Simulation summary

Q: What does PBEsol give for tetragonal As2 Co5 Y2 (P4/mmm) (constrained to the Y2Co5P2 lattice)?
A: The net magnetization is 0.1 μB/atom.

Task: estimate the N12-SX result for KNaNpCl6 (Cm).
Answer: net magnetization 0.3 μB/atom

Q: What does r²SCAN-L give for tetragonal Fe1 Ir3 Ta4 (I4/mmm) (constrained to the Hf4FeIr3 lattice)?
A: The net magnetization is 0.3 μB/atom.

Q: What does HSE06 give for tetragonal Co1 Cu2 O2 Pb2 S2 (I4/mmm)?
A: The net magnetization is 0.3 μB/atom.

Task: estimate the HSE06 result for trigonal Cr1 Se2 Te4 W2 (P3m1) (ferromagnetic).
Answer: net magnetization 0.2 μB/atom

Q: What does PBEsol+U+SOC give for trigonal O2 Pu2 Se1 (P-3m1)?
A: The net magnetization is 1.9 μB/atom.

Q: What does r2SCAN give for tetragonal Co4 In5 Mn1 (P4/mmm)?
A: The net magnetization is 0.6 μB/atom.

Task: estimate the AM05 result for hexagonal C1 Fe6 Ge2 (P-62m).
Answer: net magnetization 1.3 μB/atom

Q: What does PBEsol give for CoNiMn2 (P-6m2) (on the lattice of CoNiPt2) (remark: doubtful: two programs disagree under PBEsol)?
A: The net magnetization is 2.3 μB/atom.

Task: estimate the r2SCAN result for Co8InSiAl6 (Fmmm) (spins alternating (010) planes).
Answer: net magnetization 0.0 μB/atom

Task: estimate the OFR2 result for hexagonal Co2 In1 (P63/mmc).
Answer: net magnetization 0.9 μB/atom

Task: estimate the LDA result for hexagonal Mn3 Sn1 (P63/mmc) (under 2 GPa pressure).
Answer: net magnetization 1.1 μB/atom

Q: What does r2SCAN give for rhombohedral Cr3 Ga1 Hf1 Se8 (R3m) (↑↑ spin arrangement)?
A: The net magnetization is 0.7 μB/atom.

Q: What does r2SCAN give for L12 TiCo3 (Pm-3m) (+1.5% uniaxial strain along [111]) (remark: doubtful)?
A: The net magnetization is 0.7 μB/atom.

Task: estimate the optPBE-vdW result for monoclinic Fe1 La2 Ni1 Ru2 (C2/m).
Answer: net magnetization 0.4 μB/atom

Q: What does r2SCAN give for Fe2Pt2Pd5 (C2/m) (spins alternating (110) planes)?
A: The net magnetization is 0.0 μB/atom.

Task: estimate the r2SCAN result for tetragonal Mg4 Mn1 Se4 Te1 (I-4).
Answer: net magnetization 0.5 μB/atom

Q: What does r2SCAN give for Co2B (I4/mcm) (at 7.5 GPa)?
A: The net magnetization is 0.9 μB/atom.
Experiment gives Co2B (I4/mcm) a net moment of 0.54 μB/atom (at a low temperature, by magnetometry, on a single crystal).

Q: What does PBEsol give for tetragonal Al2 Co1 Ir2 Re1 Ti2 (P-4m2)?
A: The net magnetization is 0.0 μB/atom.

Q: What does TPSSh give for monoclinic Ba1 I4 V1 (P2/m) (uud state)?
A: The net magnetization is 0.2 μB/atom.

Q: What does r2SCAN give for KMoBr6 (R-3m) (on the lattice of RbMoBr6)?
A: The net magnetization is 0.1 μB/atom.

Q: What does LDA give for hexagonal Ir1 Ni5 (P-62m) (+0.75% isotropic strain within the (0001) plane)?
A: The net magnetization is 0.6 μB/atom.

Task: estimate the HSE06 result for VSn2PtSe8 (P3m1) (+0.8% uniaxial strain along [0001]).
Answer: net magnetization 0.1 μB/atom

Q: What does TM give for FePt5 (P4/mmm) (spins up-up-down)?
A: The net magnetization is 0.2 μB/atom.

Task: estimate the PBEsol result for FeCoAl2 (P4/mmm).
Answer: net magnetization 0.1 μB/atom

Q: What does HSE06 give for tetragonal Fe1 Ni3 (I4/mmm)?
A: The net magnetization is 1.4 μB/atom.
Experimentally, Fe0.25Ni0.75 (Pm-3m) has a saturation moment per atom of 1.22 μB (single crystal, 300 K, atomically ordered, volume magnetization).

Q: What does WC give for PuNi3-type YNi3?
A: The net magnetization is 0.1 μB/atom.
When it is measured, the saturation moment per atom is 0.03 μB (magnetic measurement).

Q: What does HSE06 give for orthorhombic Al1 Fe14 Sn1 (Cmmm) (+2% biaxial strain in (010), no Poisson relaxation)?
A: The net magnetization is 2.4 μB/atom.

Task: estimate the r2SCAN result for hexagonal Ag1 Cu1 Fe2 O4 (P-6m2).
Answer: net magnetization 1.2 μB/atom

Task: estimate the mBJ result for KIrF6 (R-3m).
Answer: net magnetization 0.2 μB/atom

Task: estimate the HSE06 result for tetragonal As2 Ba3 Cr2 O5 Sc2 (I4/mmm).
Answer: net magnetization 0.0 μB/atom

Task: estimate the PBEsol result for tetragonal Ag3 Co1 Ni12 (P4/mmm).
Answer: net magnetization 0.5 μB/atom